Computed values

Task: estimate the PBEsol result for tetragonal ordered HfIn₀.₅Al₀.₅ (space group I-4m2, #119) (remark: without LO-TO splitting).
Answer: highest zone-center phonon frequency 270 cm⁻¹

Q: What does HSE06 give for tetragonal ScBa₂O₃F (space group P4/nmm, #129) (-2.4% uniaxial strain along [001])?
A: The calculated band gap is 5.19 eV.

Q: What does PBEsol give for monoclinic Au₂Ge₂BiSb (space group Pm, #6) (+1% uniaxial strain along [001], other dimensions held) (remark: without LO-TO splitting)?
A: The highest zone-center phonon frequency is 155 cm⁻¹.

Q: What does PBEsol give for triclinic HfNa₂Cs₂Se₃S (space group P1, #1)?
A: The formation energy is -1.27 eV per atom.

Task: estimate the HSE06 result for Cs3Au2I (space group Immm).
Answer: lattice constant a 5.357 Å, lattice constant b 7.619 Å, lattice constant c 16.11 Å, density 4.645 g/cm³, mean distance to the nearest neighbour 3.750 Å and shortest distance from Cs to its first shell of neighbours 3.728 Å

Task: estimate the MS2 result for trigonal Hg₄Zn₂Se₅Te (space group P3m1, #156).
Answer: calculated band gap 0.00 eV

Q: What does r2SCAN give for monoclinic Au₃Na₂KC₆ (space group C2/m, #12)?
A: The density is 5.154 g/cm³, the mean distance to the nearest neighbour is 1.800 Å, the lattice constant a is 11.62 Å, the lattice constant b is 5.636 Å, the lattice constant c is 7.652 Å and the β of the conventional cell is 105.9 °.

Task: estimate the PBEsol result for tetragonal Ir₂GdSi₂ (space group I4/mmm, #139) (+2% biaxial strain in the (001) plane).
Answer: lattice constant a 4.125 Å, lattice constant c 9.833 Å, density 11.87 g/cm³, mean distance to the nearest neighbour 2.560 Å, shortest distance from Si to its first shell of neighbours 2.411 Å and longest distance from Si to its first shell of neighbours 2.420 Å
Experiment gives unstrained Ir2GdSi2 (I4/mmm) a = 4.06, c = 9.93 Å (X-ray diffraction).

Q: What does MS1 give for Ti7AlN2 (space group Fm-3m)?
A: The formation energy is -0.87 eV per atom.

Task: estimate the r2SCAN+D3(BJ)-ATM result for Ba3Sc4O9 (space group R-3).
Answer: hole mass (harmonic mean over directions) 1.384 m_e

Task: estimate the HSE06 result for tetragonal Pt₂Co₂Y₄BC (space group I4/mmm, #139).
Answer: calculated band gap 0.00 eV

Task: estimate the MACE-MPA-0 (machine-learned potential) result for B2PN (space group P-4m2) (remark: doubtful: it relaxed to a cell whose proportions differ from the given one's by over 8%).
Answer: formation energy -0.31 eV per atom

Q: What does r2SCAN give for Ga3BP4 (space group P-4m2)?
A: The volume is 17.9 Å³ per atom.

Task: estimate the MACE-MPA-0+D3(BJ) (machine-learned potential) result for tetragonal Mg₅OSe₄ (space group I-4m2, #119).
Answer: shear modulus (Hill average) 21.22 GPa, Young's modulus (Hill average) 56.25 GPa, elastic constant C11 96.83 GPa, elastic constant C12 41.08 GPa, elastic constant C13 38.39 GPa and elastic constant C33 64.72 GPa

Task: estimate the r2SCANh result for monoclinic NbTaSr₂F₁₄ (space group Pm, #6) (-1.5% biaxial strain in the (001) plane).
Answer: calculated band gap 6.49 eV

Q: What does HSE06 give for rhombohedral CrRbS₂ (space group R3m, #160) (-1% biaxial strain in the (10-10) plane)?
A: The calculated band gap is 2.47 eV.

Task: estimate the r2SCAN result for monoclinic CdZnK₂STe₂ (space group Cm, #8).
Answer: mean electronic relative permittivity 5.227 and long-wavelength refractive index (mean over directions) 2.286

Task: estimate the HSE06 result for V3GaO6 (space group R3) (remark: doubtful).
Answer: calculated band gap 1.89 eV

Task: estimate the rVV10 result for trigonal Bi₂STeI₂ (space group P3m1, #156).
Answer: lowest optical phonon at the zone centre (negative if imaginary) 18.67 cm⁻¹

Q: What does r2SCAN give for orthorhombic lead tetroxide (space group Pbam, #55) (+3% uniaxial strain along [010])?
A: The lattice constant a is 6.917 Å, the lattice constant b is 10.25 Å, the lattice constant c is 3.428 Å, the density is 9.370 g/cm³, the mean distance to the nearest neighbour is 2.235 Å and the shortest distance from O to its first shell of neighbours is 2.181 Å.
Experimentally, unstrained Pb3O4 (minium, P42/mbc) has a density of 8.926 g/cm³ (298 K, X-ray density).

Task: estimate the HSE06 result for anti-CdI2-type dititanium oxide (+1.5% shear strain between [11-20] and [1-100]).
Answer: lowest optical phonon at the zone centre (negative if imaginary) 177.3 cm⁻¹

Q: What does M08-HX give for Ag3AuTeSe (space group R3)?
A: The calculated smallest direct gap is 4.107 eV.

Q: What does PBEsol give for rhombohedral Al₃PtLa₂ (space group R-3m, #166)?
A: The lowest optical phonon at the zone centre (negative if imaginary) is 82.25 cm⁻¹.

Task: estimate the HSE12s result for rhombohedral Zn₅S₃SeTe (space group R3m, #160).
Answer: calculated smallest direct gap 1.240 eV